Simulation summary

Q: What does DFT-PBEsol give for Ti5Ru3 (P4/mmm) (remark: without LO-TO splitting)?
A: The maximum zone-center phonon frequency (no LO-TO splitting) is 341 cm-1.

Task: estimate the DFT-r2SCAN result for AuIn2 (Fm-3m) (-1.6% uniaxial strain along [111]) (remark: without LO-TO splitting).
Answer: maximum zone-center phonon frequency (no LO-TO splitting) 123 cm-1

Task: estimate the HSE06+D3(BJ) result for VNO2F6 (Cmmm) (at 1 GPa).
Answer: theoretical bandgap 5.20 eV

Task: estimate the MACE-MPA-0 (machine-learned potential) result for KInO2 (P63/mmc).
Answer: lowest zone-center optical phonon frequency (negative if imaginary) 47.80 cm-1

Task: estimate the DFT-PBEsol result for Mo$_5$W intermetallic (C2/m, monoclinic) (with the lattice vectors of Mn$_5$W).
Answer: mean distance to the closest neighbouring atom 2.460 angstrom and average distance from the Mo site to its 14 nearest neighbors 2.632 angstrom

Task: estimate the DFT-PBEsol result for Hf$_2$TiIr$_9$ intermetallic (P$\bar{3}$m1, trigonal).
Answer: incompressibility 316 GPa

Q: What does r2SCAN+rVV10 give for Ni$_4$MgSb (nickel magnesium antimonide) (C2/m, monoclinic)?
A: The theoretical bandgap is 0.00 eV.

Task: estimate the PET-OMAD-S (machine-learned potential) result for ZrAg2In (F-43m).
Answer: incompressibility 102 GPa

Task: estimate the GW (G₀W₀@HSE06) result for 2H-SiC (P63mc) (+1.2% uniaxial strain along [1-100]).
Answer: theoretical minimum direct band gap 5.360 eV
Experiment gives unstrained SiC (cubic, F-43m) a smallest direct gap of 6.0 eV (300 K).

Q: What does DFT-HSE06 give for HfNb$_3$CN$_3$ (Pm$\bar{3}$m, cubic)?
A: The theoretical bandgap is 0.00 eV.

Q: What does PBEsol+DMFT give for Mg2Ti4CN (P-3m1)?
A: The maximum long-time d-shell magnetic moment in the paramagnetic phase is 0.139 μ_B, the largest instantaneous d-shell magnetic moment is 1.592 μ_B and the mass enhancement factor is 1.168.

Q: What does HISS give for gallium(III) arsenate (Cmmm, orthorhombic)?
A: The average volume per atom is 9.3 Å3/atom.
When GaAsO4 (P3121) is measured, the volume is 13.63 Å³/atom (293 K, diffraction).

Task: estimate the DFT-HSE06 result for Cs$_2$RbTlCl$_4$ (cesium rubidium thallium chloride) (I4/mmm, tetragonal) (uniaxial strain ∥ [001]: +2%, transverse dimensions constant).
Answer: mean distance to the closest neighbouring atom 3.402 angstrom, shortest Tl–X distance (X in the first shell) 3.378 angstrom and first-shell Tl bond distance (max.) 3.416 angstrom

Q: What does optB86b-vdW give for Pt2PdZn4 (I4/mmm)?
A: The DOS near E$_F$ (about ±0.2 eV) is 0.266 states/eV per atom.

Task: estimate the DFT-PBEsol result for ZrTi$_2$Al$_4$ intermetallic (I4/mmm, tetragonal).
Answer: ΔE$_f$ -0.44 eV atom⁻¹

Q: What does PET-OMAD-S (machine-learned potential) give for ScLiZnAl intermetallic (F$\bar{4}$3m, cubic)?
A: The average volume per atom is 15.8 Å3/atom.

Q: What does DFT-PBEsol give for CsAlSeS (Ama2, orthorhombic) (remark: without LO-TO splitting)?
A: The maximum zone-center phonon frequency (no LO-TO splitting) is 493 cm-1.

Q: What does GFN1-xTB (tight binding) give for TiZr$_2$S$_2$Se$_4$ (C2/m, monoclinic) ((010)-plane biaxial strain: +2.25%, cell clamped out of plane) (remark: doubtful: it relaxed to a cell whose proportions differ from the given one's by over 8%)?
A: The lowest zone-center optical phonon frequency (negative if imaginary) is 44.21 cm-1.

Q: What does DFT-PBEsol give for Ag$_2$CdSiSeTe$_3$ (Cm, monoclinic) ((100) biaxial strain, ε = -3.6%)?
A: The theoretical minimum direct band gap is 0.317 eV.

Q: What does DFT-r2SCAN give for BaNiCl$_6$ (barium nickel chloride) (R$\bar{3}$m, rhombohedral)?
A: The volumetric mass density is 3.456 g/cc, the mean distance to the closest neighbouring atom is 2.353 angstrom, the a-axis lattice constant is 9.317 angstrom, the c is 7.835 angstrom and the avg. 1NN shell distance (Cl site) is 2.234 angstrom.

Task: estimate the DFT (LDA) result for MgCdHgTe$_3$ (magnesium cadmium mercury telluride) (Cm, monoclinic).
Answer: m$_h$* (harmonic average over directions) 0.160 m0

Q: What does DFT-r2SCAN give for YPt$_2$Cu intermetallic (I4/mmm, tetragonal)?
A: The basal-plane ρλ is 15.08 10⁻¹⁶ Ω m² and the ρ$_0$ × λ (∥ c) is 14.58 10⁻¹⁶ Ω m².

Task: estimate the DFT-r2SCAN result for TaMoCo2 (Pmmm).
Answer: average volume per atom 13.2 Å3/atom

Task: estimate the PET-OMAD-S (machine-learned potential) result for Ca$_3$Al$_2$Se$_6$ (calcium aluminum selenide) (R3, rhombohedral).
Answer: ΔE$_f$ -1.32 eV atom⁻¹